Simulation summary

α-Ti; revPBE+D3; bulk modulus 124 GPa; vs expt.: bulk modulus = 106 GPa (hcp)
rock-salt YS; r²SCANh; bulk modulus 102 GPa; vs expt.: bulk modulus = 96.95 GPa
hcp Y (P63/mmc); B3LYP; bulk modulus 40 GPa; vs expt.: bulk modulus = 41.3 GPa (275 K)
antifluorite Mg2Sn (Fm-3m); SCAN; bulk modulus 47 GPa; vs expt.: bulk modulus = 41.3 GPa (Voigt average from measured stiffnesses)
hexagonal HfB2; DFT (r2SCAN); bulk modulus 262 GPa; vs expt.: bulk modulus = 222 GPa
BiAgCs2Br6 (Fm-3m); HSEsol; bulk modulus 26 GPa; vs expt.: bulk modulus = 27.3 GPa
orthorhombic ZnSb (Pbca); HSEsol; bulk modulus 60 GPa; vs expt.: bulk modulus = 54.8 GPa (roughly, at 300 K, from ultrasonic elastic constants)
orthorhombic CaZrO3 (Pnma); r²SCAN, Reuss's bound at 300 K; bulk modulus 157 GPa; vs expt.: bulk modulus = 154 GPa (high-pressure diffraction)
Bi4Ge3O12 (I-43d); SCAN; bulk modulus 61 GPa
hexagonal close-packed Tc; HSE06+D3; bulk modulus 369 GPa; vs expt.: bulk modulus = 281 GPa
mullite-type PbAlO4B; optB88-vdW, Reuss's bound, as under hydrostatic pressure; bulk modulus 75 GPa
AlTa4C3 (P6_3/mmc), on the r2SCAN structure; RPA; bulk modulus 246 GPa; vs expt.: bulk modulus = 261 GPa (powder, anvil cell compression)
Au; hybrid DFT (HSE06); bulk modulus 148 GPa; vs expt.: bulk modulus = 171 GPa (fcc, 298 K, from elastic constants)
Tl3AsSe3 (R3m); rVV10; bulk modulus 24 GPa
zinc-blende CdSe (F-43m); r²SCAN+rVV10; bulk modulus 54 GPa; vs expt.: CdSe (wurtzite, P63mc): bulk modulus = 53 GPa
InP; BEEF-vdW; bulk modulus 58 GPa; vs expt.: bulk modulus = 71 GPa (from measured elastic constants)
Cr (Im-3m); r²SCAN0; bulk modulus 84 GPa; vs expt.: bulk modulus = 160 GPa (bcc)
eitelite Na2MgC2O6; DFT (r2SCAN); bulk modulus 78 GPa; vs expt.: bulk modulus = 71.1 GPa (single crystal, synchrotron single-crystal XRD in a diamond-anvil cell to 13.7 GPa)
skutterudite RhAs3; B3LYP; bulk modulus 113 GPa; vs expt.: bulk modulus = 130 GPa (skutterudite)
bct In; DFT-PBE; bulk modulus 36 GPa; vs expt.: bulk modulus = 41.1 GPa (300 K)
LaNiO2 (P4/mmm); r²SCAN+U; bulk modulus 155 GPa
tetragonal zircon BiVO4 (I41/amd); RPBE; bulk modulus 95 GPa; vs expt.: BiVO4 (C2/c): bulk modulus = 150 GPa
scheelite-type MoPbO4; B3LYP; bulk modulus 66 GPa; vs expt.: bulk modulus = 67 GPa (scheelite, high-pressure powder x-ray diffraction)
YNi2B2C (I4/mmm); revTPSS; bulk modulus 198 GPa; vs expt.: bulk modulus = 200 GPa (298 K, compression under pressure)
Fe3P (I-4); r²SCAN+D3; bulk modulus 178 GPa; vs expt.: bulk modulus = 162.1 GPa (single crystal, 300 K, single-crystal XRD in a diamond anvil cell with neon)
GaSb; r²SCAN+rVV10; bulk modulus 56 GPa; vs expt.: bulk modulus = 56.5 GPa
filled skutterudite Fe4PrP12; revTPSS; bulk modulus 167 GPa
InVO4 (Cmcm); HSEsol; bulk modulus 93 GPa; vs expt.: bulk modulus = 69 GPa (CrVO4-type)
GdPdBi (F-43m); optB88-vdW; bulk modulus 77 GPa
Ru, on the r2SCAN structure; RPA; bulk modulus 320 GPa; vs expt.: bulk modulus = 320.8 GPa (298 K, isothermal)
NiCr2O4 (Fd-3m); DFT-PBE; bulk modulus 179 GPa; vs expt.: NiCr2O4 (I41/amd): bulk modulus = 183 GPa (powder, 300 K, synchrotron XRD in helium-loaded diamond-anvil cell)
AlNb4C3 MAX phase; optB88-vdW; bulk modulus 215 GPa